Computed values

Within r²SCAN, the iron boride Fe₅B₆ in Cmmm is found to have a ΔHf of -0.19 eV per atom.
KGd₃O₂NI₃ in C2/m was studied in r2SCAN+rVV10, where its ΔHf equals -2.45 eV per atom.
Within r²SCAN, Y2ZrN3 in P-3m1 is found to have a shear modulus of elasticity of 147 GPa and a Young's modulus of 354 GPa.
the cobalt germanide Co₉Ge in Cmmm was studied in r²SCAN, where its mean atomic volume equals 11.1 Å³ per atom.
Within G0W0 from r2SCAN, before the exciton, the lithium silver gallium fluoride LiAg₂GaF₆ in P2₁/c is found to have a calculated G₀W₀ quasiparticle gap (excitonic effects neglected) of 5.71 eV.
the mercury manganese oxide HgMn₆O₁₃ in P-1 was studied in r2SCAN+U, where its calculated density equals 4.97 g/cm^3 and its ΔE vs. competing phases equals 39 meV atom⁻¹.
the silver scandium iodide Ag₃ScI₆ in P31m was studied in r²SCAN, where its shear modulus of elasticity equals 3 GPa and its Young's modulus equals 8 GPa.
FeVO4 in P-43m was studied in r2SCAN, at 300 K with vibrations, where its r2SCAN volume at room temperature including vibrational effects equals 11.87 Å³ per atom. Measurements on FeVO4 (Cmcm) find a volume of 11.86 Å³/atom (diffraction).
Within r2SCAN+rVV10, intermetallic RbAu in Pm-3m (face: (1 1 1)) is found to have a γ_(111) for the most stable termination of 0.20 J/m^2.
the copper tungsten telluride Cu₂WTe₄ in P-42c was studied in HSE, where its calculated smallest direct gap equals 1.19 eV and its calculated SOC-corrected band gap equals 0.68 eV.
the zirconium oxide Zr₃O in P321 was studied in r²SCAN, where its K0 equals 138 GPa.
Within r2SCAN+rVV10, Ba4Ag2As2SeS in P-3m1 is found to have a calculated density of 5.66 g/cm^3, a ΔE vs. competing phases of 4 meV atom⁻¹ and a cohesive energy (E_coh) of 4.25 eV per atom.
the cesium niobium selenide Cs₂Nb₃Se₆ in P6₃/mcm was studied in r²SCAN, where its calculated density equals 5.69 g/cm^3, its ΔE vs. competing phases equals 54 meV atom⁻¹, its cohesive energy (E_coh) equals 4.44 eV per atom and its density of states at the Fermi energy equals 0.35 per eV per atom.
Within r2SCAN+U, V₃(PO₄)₂ in R-3m is found to have a net magnetic moment μ of 0.00 μB per atom.
Within r²SCAN, a (1 0 -1)-oriented surface of lithium copper hafnium oxide Li₇CuHf₄O₁₂ in P2 is found to have a surface energy σ of 1.01 J/m^2.
Within DD-RSH-CAM with spin-orbit coupling, the calcium magnesium telluride Ca₃MgTe₄ in R-3m is found to have a calculated band gap Eg of 2.44 eV.
the magnesium tungsten nitride MgWN₂ in P2₁/m was studied in HSE, where its mean atomic volume equals 9.9 Å³ per atom.
Within r²SCAN, the TiGeSi (0 1 0) surface in Cmcm (slab: large) is found to have a DFT-r2SCAN adsorption energy of atomic hydrogen of -0.01 eV, a DFT-r2SCAN adsorption energy of atomic chlorine of -0.90 eV and a r2SCAN-calculated ΔΔE_ads(H − Cl) of 0.89 eV.
A (1 0 1)-oriented surface of sodium zirconium chloride Na₂ZrCl₆ in P4₂/mnm was studied in r2SCAN+rVV10, where its ionization potential equals 7.03 eV.
Within r²SCAN, CaBeBCN in P4/mbm is found to have a net magnetic moment μ of 0.00 μB per atom.
Within r2SCAN+rVV10, intermetallic KPt₂In₂ in I4/mmm is found to have a shear modulus of elasticity of 19 GPa and a Young's modulus of 53 GPa.
the chalcopyrite BeSiP₂ (1 1 0) surface was studied in r²SCAN, where its ionization potential equals 5.85 eV.
Ca₂MgSc₂HfO₈ in P2₁/c was studied in HSEsol, where its calculated band gap Eg equals 5.34 eV.
Within r²SCAN, Sr₂BiSbO₆ in P2₁/c is found to have a calculated band gap Eg of 2.60 eV.